First-principles data

Crystal; Symmetry; System; Method; Remark; EA [eV]; lab value
ordered Ga0.5Al0.5N; -; thin (11-20)-oriented layer, about 8 Å thick; DFT (PBE); -; 3.64; -
AlSe; C2/m; sheet, 1 layer; HSE06@PBE; -; 3.18; -
WMoTeSe3; -; sheet; PW91; doubtful; 3.46; -
ordered GaAs0.5P0.5; Cm; (010) surface plane, 11.7 Å film; DFT (r2SCAN); -; 3.88; -
rutile HfO2; -; (001) surface plane, 4.8 Å film; HSE06@PBE; -; 1.80; HfO2 (phase not stated): electron affinity = 2.7 eV
ordered Sn0.25Si0.25Ge0.5; I-42d; (110) surface plane, 4.2 Å film, hydrogen-capped; DFT (PBE); -; 3.19; -
zinc-blende AlSb; -; (110) surface plane, 10.9 Å film; revPBE+D3; -; 4.15; electron affinity = 3.6 eV ((110) face, photoelectric threshold minus the band gap)
NiO2; -; neutral O vacancy in a sheet, under -1.5% of biaxial strain in its plane, 36-atom cell; PBEsol+U; doubtful; 7.20; -
O2Zr; P4_2/nmc; (100) surface plane, 10.8 Å film; HSE06@PBE; -; 1.61; O2Zr (phase not stated): electron affinity = 2.5 eV
CdSSe2Zn2; Cm; (010) surface plane, 8.1 Å film; HSE06@PBE; -; 3.82; -
chalcopyrite As2CdGe; I-42d; (110) surface plane, 16.8 Å film; DFT (PBEsol); -; 4.42; -
3R-MoSSe; -; nanosheet, 2 layers; PBE+D3(BJ); doubtful; 4.84; -
ordered ZnSe0.5Te0.5; P3m1; (11-20) surface plane, 8.4 Å film; DFT-LDA; -; 3.89; -
alpha-GaHO2; -; (010) surface plane, 7.4 Å film; DFT-LDA; -; 4.51; -
SnSiO4; P-421m; (100) surface, 6.7 Å film; HSE06@PBE; -; 5.25; -
ordered Hg0.8Zn0.2Se; R3m; (11-20) surface plane, 8.5 Å film; DFT (PBEsol); -; 4.67; -
ordered Hf0.5Ti0.5O2; P2/c; (001) surface plane, 10.2 Å film; DFT (r2SCAN); -; 3.73; -
AlGaN4Sc2; P4/mmm; (110) surface plane, 4.3 Å film; DFT (PBE); -; 3.20; -
rock-salt ClNa; Fm-3m; (110) surface plane, 15.8 Å film; PBE+D4; -; 1.93; ClNa (Fm-3m): electron affinity = 0.8 eV (published photoelectric threshold minus luminescence-excitation gap)
ordered Ga0.8Al0.2As; Imm2; (100) surface plane, 6.0 Å film; DFT (PBE); -; 4.80; -
GeSc2SeTe3; Imm2; (100) surface plane, 8.7 Å film; DFT-LDA; -; 4.52; -
Cs2F6Si; Fm-3m; (110) surface plane, 9.4 Å film; DFT (PBEsol); -; 1.32; -
Bi2GeTe4; -; nanosheet, under +1% of biaxial strain in its plane; RPBE; -; 4.16; -
wurtzite InN; P63mc; (11-20) surface, 3.6 Å film; DFT (PBE); -; 4.38; InN (P63mc): electron affinity = 5.8 eV
In2CS; P3m1; (11-20) surface, 7.6 Å film; HSE06+D4; -; 4.11; -
MgNbO6Ta; P-42_1m; (100) surface plane, 4.7 Å film; DFT (r2SCAN); -; 4.75; -
zinc-blende CTi; -; (110) surface plane, 11.7 Å film; DFT (PBEsol); -; 3.44; -
zinc-blende InSb; F-43m; (110) surface, 11.5 Å film; DFT (PBEsol); -; 3.98; electron affinity = 4.59 eV (single crystal, (110) face, photoelectric threshold minus gap)
InGaPAs; P3m1; (11-20) surface, 8.1 Å film; DFT (PBE); -; 3.74; -
CaO6SrTi2; I-42m; (100) surface plane, 10.8 Å film; DFT (PBE); -; 3.48; -
Ba2SnO4; I4/mmm; (001) surface, 6.7 Å film; DFT (PBEsol); -; 1.41; -
PbSn2Se3; P-3m1; (11-20) surface, 8.5 Å film; DFT (PBEsol); -; 3.82; -